crystal & symmetry & system & functional & remark & average volume per atom [Å³/atom] & experiment \\
\hline
Li2FeO3 & Cmc21 & +2% biaxial strain in the (100) plane & PBEsol & - & 10.8 & - \\
W2MoHfSi5 & No. 8 & - & PBEsol & - & 14.5 & - \\
ordered Nb1.5Ta1.5Al & No. 155 & - & PBEsol & - & 17.0 & - \\
Ni2PdIn3 & Cmmm & - & PBEsol & - & 17.9 & - \\
BaLaTi2O6 & Fm-3m & - & SevenNet-0 (machine-learned potential) & - & 12.7 & - \\
Pb2HfTiO6 & No. 123 & at 4 gigapascals & MACE-MPA-0 (machine-learned potential) & - & 13.2 & - \\
NbTi3Si4 & No. 47 & under biaxial strain of -1.5% in the (100) plane & LDA & - & 14.0 & - \\
Li2S3 & Cmc21 & - & PBEsol & - & 18.1 & - \\
ScAuZn & No. 194 & - & PBE & - & 18.2 & - \\
Os2Al3C & Pmn21 & at 8 GPa & PET-MAD-S 1.6 (machine-learned potential) & - & 13.6 & - \\
γ-Ni & - & - & MACE-MPA-0 (machine-learned potential) & - & 10.9 & volume 10.94 Å³/atom (293 K, diffraction) \\
SnGeSTe & No. 160 & under biaxial strain of -3.6% in the (0001) plane & PBEsol & - & 24.3 & - \\
SnSi2CGe2 & No. 156 & under biaxial strain of +1% in the (0001) plane & r²SCAN+SOC & - & 19.8 & - \\
ordered InP0.5Sb0.5 & No. 160 & at 8 gigapascals & PBE & - & 27.7 & - \\
ordered Si0.5Ge0.25Sn0.25 & No. 25 & - & GFN1-xTB (tight binding) & - & 24.7 & - \\
Ni3SO6 & R3 & -0.75% biaxial strain in the (0001) plane & MACE-MPA-0 (machine-learned potential) & not the ground state & 9.3 & - \\
ZrSiO4 & P-3m1 & - & rigid-ion Morse (force field) & - & 23.9 & ZrSiO4 (I41/amd): volume 10.97 Å³/atom (diffraction) \\
YInN2 & No. 141 & - & PBE & - & 14.0 & - \\
CuAuSn & No. 139 & - & PET-OMat-S (machine-learned potential) & - & 18.7 & - \\
NbO2 & No. 225 & - & r2SCAN & - & 10.2 & NbO2 (I41/a): volume 11.72 Å³/atom (diffraction) \\
In2Al2PAs3 & No. 160 & under biaxial strain of -0.8% in the (11-20) plane & r2SCAN & - & 19.9 & - \\
ZnSiSb2 & P3m1 & - & PBEsol & - & 28.0 & - \\
fluorite-type PtIn2 & - & at 3 gigapascals & PBEsol & - & 21.0 & PtIn2 (Fm-3m) at ambient pressure: volume 21.48 Å³/atom (diffraction) \\
ZnSiN2 & No. 46 & - & LDA & - & 11.6 & - \\